Calculated properties

formula & space group & case & lab value & theory & remark & result \\
\hline
CoRhAs & P-62m & at 2 GPa & - & PBEsol & - & cell parameter a 6.271 angstrom; cell parameter along the c axis 3.500 angstrom; crystal density 9.896 g/cm³; average nearest-neighbor distance ⟨dNN⟩ 2.385 angstrom; smallest first-neighbour distance of arsenic 2.331 angstrom; largest As–ligand distance in the first coordination shell 2.605 angstrom \\
SiSn & P63mc & +0.5% biaxial strain in the (0001) plane & - & LDA & - & lowest q = 0 optical phonon frequency ν_opt (minus sign if imaginary) 41.63 cm-1 \\
K2GeAs2 & Ibam & +3% biaxial strain parallel to (001) & - & GLLB-SC & - & calculated Eg^dir 2.078 eV \\
Sb4TeSe & P-3m1 & +1.5% [0001] uniaxial strain & - & PET-OMat-S (machine-learned potential) & - & E(ε) − E(0) 0.713 meV atom⁻¹; uniaxial stress (+ tensile, − compressive) 0.500 GPa \\
AgCuS & Cmcm & at 20 GPa & AgCuS (room-temperature orthorhombic (beta), Cmc21) at ambient pressure: band gap = 0.9 eV (optical diffuse reflectance) & r²SCANh & doubtful: the step to a band edge, which was taken from another method's bands, may not hold here & calculated band gap 0.00 eV \\
FePtNi2 & P2/m & - & - & EAM (force field) & - & V/N 11.7 Å³/atom \\
Al5P3As2 & R3m & - & - & PBE & - & formation energy from the elements -0.56 eV/atom \\
ScSbSeTe2 & - & 2D sheet, biaxially strained in plane by +2.4% & - & optB88-vdW & - & lowest q = 0 optical phonon frequency ν_opt (minus sign if imaginary) 44.09 cm-1 \\
Mg2Zn3O5 & R3m & -3% uniaxial deformation along [0001], cell otherwise fixed & - & PBE & - & average nearest-neighbor distance ⟨dNN⟩ 1.971 angstrom; smallest first-neighbour distance of magnesium 1.966 angstrom; largest Mg–ligand distance in the first coordination shell 1.969 angstrom \\
MgO & P63mc & lattice fixed to that of ZnO & unstrained MgO (Fm-3m): band gap = 7.7 eV (approximate) & HSE06 & - & calculated Eg^dir 5.057 eV \\
HfZrO4 & Pmmn & +2% [010] uniaxial strain & - & BLYP & - & V/N 11.9 Å³/atom \\
Rb6V2O7 & P21/c & - & - & PBE+U & - & highest spin magnetic moment among all atomic sites 0.940 Bohr magnetons \\
L12 TiCo3 & - & at 8 GPa & - & PBEsol & doubtful & highest spin magnetic moment among all atomic sites 0.169 Bohr magnetons \\
HfZrTi2Se8 & P2/m & - & - & r²SCAN+D3(BJ) & doubtful: the gap is so narrow that the bands may be crossed or inverted & calculated band gap 0.11 eV \\
WCo2Ni2Si7 & R3m & -0.5% biaxial strain parallel to (0001) & - & PBEsol & - & calculated band gap 0.00 eV \\
CdHgZnTe3 & Imm2 & - & - & Stillinger-Weber (force field) & - & lowest q = 0 optical phonon frequency ν_opt (minus sign if imaginary) 48.48 cm-1 \\
CdZn5O6 & P3m1 & -1% biaxial strain in the (0001) plane & - & PBE & - & cell parameter a 3.298 angstrom; cell parameter along the c axis 16.51 angstrom; crystal density 5.717 g/cm³; average nearest-neighbor distance ⟨dNN⟩ 2.008 angstrom; smallest first-neighbour distance of zinc 1.972 angstrom; largest Zn–ligand distance in the first coordination shell 2.014 angstrom \\
TiSiO4 & C2 & +2% biaxial strain in the (001) plane, other dimensions held & - & PBE & doubtful & mh* (harmonic average over directions) 1.855 m0 \\
CaNiO2 & R-3m & - & - & PBE & - & formation energy from the elements -1.71 eV/atom \\
delafossite CuTaN2 & R-3m & - & a = 3.136, c = 17.438 Å (293 K, diffraction) & r2SCAN & - & cell parameter a 3.143 angstrom; cell parameter along the c axis 17.43 angstrom; crystal density 9.104 g/cm³; average nearest-neighbor distance ⟨dNN⟩ 1.912 angstrom \\
YSc3AlN5 & Cm & -1% biaxial strain parallel to (010) & - & SCAN & - & V/N 11.4 Å³/atom \\
orthorhombic Ba2SiO4 & Pnma & -1.5% biaxial strain in the (010) plane & unstrained Ba2SiO4 (Pnma): volume = 15.84 Å³/atom (diffraction) & PBEsol & - & V/N 15.4 Å³/atom \\
C15 ZrW2 & - & +2.25% (001) biaxial strain, out-of-plane dimension fixed & - & PET-MAD-S 1.6 (machine-learned potential) & - & E(ε) − E(0) 22.84 meV atom⁻¹; half-trace of the in-plane stress tensor (compression negative) 8.587 GPa \\
HfSnSi2O8 & Immm & - & - & PBEsol & - & lowest q = 0 optical phonon frequency ν_opt (minus sign if imaginary) 58.61 cm-1; direction-averaged optical dielectric constant 4.208; n∞ (orientational average) 2.051 \\
BiSb3Te6 & R3m & -2.4% [1-100] uniaxial strain & - & PBE+D3(BJ) & - & E(ε) − E(0) 2.978 meV atom⁻¹; uniaxial stress (+ tensile, − compressive) -1.226 GPa \\
Hf2SnSiO8 & I-4m2 & +3% biaxial strain in the (001) plane & - & PET-OMAD-S (machine-learned potential) & - & E(ε) − E(0) 20.95 meV atom⁻¹; half-trace of the in-plane stress tensor (compression negative) 8.951 GPa \\
Ge4SSe3 & Pm & at 8 GPa & - & rev-vdW-DF2 & - & V/N 19.5 Å³/atom \\
Y2Si3P4O3 & P-421m & - & - & SevenNet-0 (machine-learned potential) & - & V/N 18.4 Å³/atom \\
ε-Ag3Sn & - & - & - & PBE & - & density of electronic states g(E) within roughly 0.2 eV on either side of the Fermi level 0.277 states/eV per atom \\
BiS2 & C2/m & -1% biaxial strain in the (001) plane & - & PBE+D3 & - & E(ε) − E(0) 1.787 meV atom⁻¹; half-trace of the in-plane stress tensor (compression negative) -1.178 GPa \\
Mn6ZnGaN2 & Fm-3m & - & - & LDA & - & calculated band gap 0.00 eV \\
ZrSnSe4 & - & 2D sheet, uniaxially strained in-plane by +2.4%, normal to a shortest lattice vector & - & r2SCAN & - & density of electronic states g(E) within roughly 0.2 eV on either side of the Fermi level 0.162 states/eV per atom \\